First-principles data

1. ordered In<sub>0.25</sub>Ga<sub>0.75</sub>Te<sub>0.375</sub>Se<sub>0.625</sub> [P3m1, trigonal], external pressure of 2 GPa: vdW-DF-cx volume 26.9 Å³ per atom
2. CaGaSiH [P3m1, trigonal]: r²SCAN volume 17.1 Å³ per atom; vs measured: volume 17.26 Å³/atom (diffraction)
3. fluorite-type LuH2 [Fm-3m], +1.5% biaxial strain in the (110) plane: PBEsol volume 10.4 Å³ per atom; vs measured: unstrained LuH2 (Fm-3m): volume 10.62 Å³/atom (diffraction)
4. Be<sub>3</sub>La<sub>2</sub>P<sub>4</sub> [P-6m2, hexagonal]: PET-OMAD-S (machine-learned potential) volume 21.7 Å³ per atom
5. ordered Mg<sub>0.25</sub>Zn<sub>0.75</sub>O [P3m1, trigonal], (0001)-plane biaxial strain: +1%: PBEsol volume 12.0 Å³ per atom
6. ordered Sc<sub>0.8</sub>Al<sub>0.2</sub>N [Immm, orthorhombic], (001)-plane biaxial strain: +1.5%: MACE-MPA-0 (machine-learned potential) volume 11.2 Å³ per atom
7. NaLaS2 [I41/amd], started as Fdd2: SevenNet-0+D3(BJ) (machine-learned potential) volume 24.4 Å³ per atom
8. SnGeSb4Se8 [Cm], +0.5% uniaxial strain along [100]: PBE volume 29.3 Å³ per atom
9. hafnium(IV) sulfide [Pa-3, cubic]: SevenNet-l3i5+D3(BJ) (machine-learned potential) volume 20.0 Å³ per atom
10. tetragonal strontium acetylide, uniaxial [001] strain of +2%: PBE volume 19.5 Å³ per atom; vs measured: unstrained SrC2 (I4/mmm): volume 19.09 Å³/atom (diffraction)
11. AlB<sub>7</sub>N<sub>8</sub> [Pmm2, orthorhombic], external pressure of 2 GPa: SevenNet-l3i5+D3(BJ) (machine-learned potential) volume 9.2 Å³ per atom
12. LiZrTa [P6<sub>3</sub>/mmc, hexagonal]: PET-OMat-S (machine-learned potential) volume 18.0 Å³ per atom